Formula	Space group	System	Method	Remark	Result	measured
cubic Al4LaY	F-43m, no. 216	-	mBEEF	-	density of states within about 0.2 eV of the Fermi level 0.614 states/eV per atom	-
orthorhombic Zn3Mg2S5	Imm2, no. 44	+1% uniaxial strain along [010], other dimensions held	HSE06	-	calculated band gap 3.61 eV	-
rhombohedral Sc2SeTe2	R3m, no. 160	+2.4% biaxial strain in the (0001) plane	HSE06	-	calculated band gap 1.22 eV	-
Ge3SiC4	P-6m2	-1% uniaxial strain along [11-20]	r2SCAN+rVV10	-	mean transverse strain 0.179 %	-
cubic Rh6Sc2B	Fm-3m, no. 225	-	PET-MAD-S 1.6 (machine-learned potential)	without LO-TO splitting	top optical phonon 611 cm⁻¹	-
cubic IrMo3N	Pm-3m, no. 221	-	PBEsol	-	energy of formation -0.32 eV per atom	-
V2IrRh	Cmmm	-	v2-sregTM	-	density of states within about 0.2 eV of the Fermi level 0.609 states/eV per atom	-
tetragonal Ag3RuMg4	P4/mmm, no. 123	-	PET-OMat-S (machine-learned potential)	-	lowest optical phonon at the zone centre (negative if imaginary) 62.42 cm⁻¹	-
rhombohedral CsICl6	R-3, no. 148	-4.5% biaxial strain in the (0001) plane	HSE06+BSE	-	median energy of the optical transitions 7.431 eV	-
CdH2F4	Fddd	-	HSE06	-	density 4.284 g/cm³; mean distance to the nearest neighbour 1.307 Å; lattice constant a 5.554 Å; mean distance from the Cd site to its 8 nearest neighbours 2.350 Å	-
alpha-Ga4GeO8	C2/m	-1.5% uniaxial strain along [010]	r²SCAN	-	lattice constant a 12.35 Å; lattice constant b 2.966 Å; lattice constant c 9.458 Å; density 5.632 g/cm³; mean distance to the nearest neighbour 1.852 Å; shortest distance from O to its first shell of neighbours 1.820 Å	Ga4GeO8 (C2/m): a = 12.169, b = 3.005, c = 9.414 Å (diffraction, on the paper's own axes)
tetragonal La5As4Bi	I4/mmm, no. 139	-	revTPSS	-	density of states within about 0.2 eV of the Fermi level 0.096 states/eV per atom	-
rhombohedral BiIn2Se	R-3m, no. 166	-	rMS-RPBEl	doubtful	density of states within about 0.2 eV of the Fermi level 0.384 states/eV per atom	-
trigonal Al6Se5S	P3m1, no. 156	-3% biaxial strain in the (0001) plane	rev-vdW-DF2	-	hole mass (harmonic mean over directions) 0.462 m_e; energy relative to the unstrained cell 16.98 meV/atom; mean in-plane stress, positive in tension -3.826 GPa	-
tetragonal AlCuLuBaO5	P4mm, no. 99	-	MACE-MPA-0 (machine-learned potential)	-	bulk modulus 107 GPa	-
monoclinic ZnOsSr2O6	C2/m, no. 12	-	CHGNet 0.3.0 (machine-learned potential)	-	shear modulus (Hill average) 35.57 GPa; Young's modulus (Hill average) 97.68 GPa; Poisson's ratio (Hill average) 0.373; longitudinal speed of sound in a polycrystal 5.074 km/s; transverse speed of sound in a polycrystal 2.283 km/s; elastic Debye temperature 327.6 K	-